Formula, Space group, Case, Functional, Remark, Result, experiment
In4GaSb5 (indium gallium antimonide), R3m, under 1.5 GPa pressure, DFT (PBE), -, volume strain εV -3.568 %, -
La2BiAlO6, P4/mmm, -, PET-OMat-S (machine-learned potential), -, cell volume per atom 14.5 Å^3/atom, -
CdMgSSe, Pmm2, -, DFT (PBE), -, directionally averaged hole effective mass (harmonic mean) 0.414 mₑ, -
PrNi2Si3 (praseodymium nickel silicide), P6/mmm, -, PET-OMat-S (machine-learned potential), -, ΔEf -0.58 eV atom⁻¹, -
KNaCoO2 (potassium sodium cobalt oxide), Cccm, -, PBE+U, -, cell volume per atom 15.4 Å^3/atom, -
Al3AsSb2, P3m1, applied [0001]–[1-100] shear of +1.5%, r2SCAN+rVV10, -, computed smallest direct gap 0.801 eV, -
Co2NiRuSi8 (cobalt nickel ruthenium silicide), Pmm2, -, r2SCAN meta-GGA, -, ΔEf -0.38 eV atom⁻¹, -
ZrTiO4 (zirconium titanate), Cmmm, applied [100]–[010] shear of +1.5%, DFT (PBEsol), -, frequency of the lowest Γ-point optical mode (negative values denote imaginary frequencies) -165.5 cm^-1, -
PbZn5S6 (lead zinc sulfide), P3m1, fixed HgZn5S6 cell, HSE06+D3(BJ), -, computed smallest direct gap 2.021 eV, -
MnPtSb, P42/mmc, -, r2SCAN meta-GGA, -, "near-Fermi-level density of states (DOS, window half-width ≈ 0.2 eV) 0.390 states/eV per atom; spin polarization near EF -11.80 %; largest atomic spin magnetic moment 4.260 μ_B", "MnPtSb (half-Heusler, F-43m): ordered moment 4.02 μB (for Mn, spin moment only, XMCD sum rules)"
FeNiB2 (iron nickel boride), Amm2, applied [001]–[010] shear of +0.75%, DFT (PBEsol), -, average nearest-neighbor distance ⟨dNN⟩ 1.951 Å; d_min(Ni–first shell) 2.069 Å; d_max from Ni to its first coordination shell 2.136 Å, -
SnSSe, P3m1, fixed GeSSe cell, optB88-vdW, -, G_VRH 29.40 GPa; E_Hill 77.25 GPa; C11 173.2 GPa; C12 60.33 GPa; C13 35.61 GPa, -
MoSeTe, P-6m2, -, PBE+D3(BJ), -, computed band-gap energy 0.59 eV, -
inverse Heusler AlCoMn2, F-43m, +2.4% (001) biaxial strain, DFT (PBEsol), doubtful, frequency of the lowest Γ-point optical mode (negative values denote imaginary frequencies) 237.8 cm^-1, -
WC2SiO8, P3, -, rev-vdW-DF2, -, density 2.751 g/cm3; average nearest-neighbor distance ⟨dNN⟩ 1.471 Å; a-axis length 4.739 Å; cell length c 11.29 Å; mean first-shell distance ⟨R⟩ for the C site 1.565 Å, -
Mo2Ta2GeSi7, P4mm, -, PET-MAD-S 1.6 (machine-learned potential), -, cell volume per atom 13.9 Å^3/atom, -
Hf3ZrTiN5 (hafnium zirconium titanium nitride), Imm2, -1.5% (001) biaxial strain, DFT (PBE), -, cell volume per atom 11.2 Å^3/atom, -
AlSb, Cmcm, "+3% uniaxial strain along [010], other dimensions held", revPBE, doubtful, energy difference ΔE with respect to the unstrained lattice 1.404 meV atom⁻¹, -
intermetallic LuHf2Zr, Pmm2, -, DFT-LDA, -, computed band-gap energy 0.00 eV, -
Al8AgCuNi2Pt4, Imm2, +3% (001) biaxial strain, DFT (PBE), -, a-axis length 6.238 Å; b 6.325 Å; cell length c 11.67 Å; density 9.271 g/cm3; average nearest-neighbor distance ⟨dNN⟩ 2.598 Å; d_min(Al–first shell) 2.564 Å, -
cubic perovskite cesium cadmium fluoride, Pm-3m, "under biaxial strain of -2.4% in the (001) plane, other dimensions fixed", DFT (PBEsol), doubtful, directionally averaged hole effective mass (harmonic mean) 0.895 mₑ, -
rutile tin dioxide, -, +3.6% (001) biaxial strain, PET-OMat-S+D3(BJ) (machine-learned potential), -, frequency of the lowest Γ-point optical mode (negative values denote imaginary frequencies) 141.1 cm^-1, -
Sr, Im-3m, -, r2SCAN meta-GGA, -, K0 11 GPa, "Sr (fcc, Fm-3m): bulk modulus 11.6 GPa"
AlIn2AsSb2, F222, -3% (001) biaxial strain, DFT (PBEsol), -, a-axis length 2.986 Å; b 7.612 Å; cell length c 24.40 Å; density 6.887 g/cm3; average nearest-neighbor distance ⟨dNN⟩ 2.791 Å; d_min(Al–first shell) 2.769 Å, -
Mo2Se3Te, P3m1, uniaxially strained by +0.5% along [11-20], HSE06@PBE, -, computed smallest direct gap 1.665 eV, "Mo2Se3Te (alloy, P63/mmc): optical gap 1.42 eV (1 layer, photoluminescence peak)"
VZrS2Se2, P-3m1, -, vdW-DF, -, "near-Fermi-level density of states (DOS, window half-width ≈ 0.2 eV) 0.564 states/eV per atom; spin polarization near EF 85.33 %; largest atomic spin magnetic moment 1.349 μ_B", -
CoVO4 (cobalt vanadium oxide), Cmmm, -, DFT (PBEsol), -, "near-Fermi-level density of states (DOS, window half-width ≈ 0.4 eV) 0.532 states/eV per atom", -
Nb4Te3 (niobium telluride), R-3m, -, PET-OMat-S (machine-learned potential), -, frequency of the lowest Γ-point optical mode (negative values denote imaginary frequencies) -42.04 cm^-1, -
W2Mo5N7 (tungsten molybdenum nitride), P-6m2, -0.75% (0001) biaxial strain, DFT (PBE), -, "near-Fermi-level density of states (DOS, window half-width ≈ 0.4 eV) 0.556 states/eV per atom; energy difference ΔE with respect to the unstrained lattice 2.397 meV atom⁻¹; mean biaxial stress (tension positive) -4.851 GPa", -
InGa3Al2As6 (indium gallium aluminum arsenide), P3m1, -0.5% (11-20) biaxial strain, r2SCAN+rVV10, -, CBM effective mass 0.11 mₑ, -
wurtzite indium antimonide, P6_3mc, -, DFT (PBE), -, cell volume per atom 36.2 Å^3/atom, InSb (F-43m): volume 33.98 Å³/atom (diffraction)
alpha-lithium gallate, R-3m, -, GW (G₀W₀@PBEsol), -, computed smallest direct gap 6.889 eV, "LiGaO2 (orthorhombic, Pna21): band gap 5.6 eV"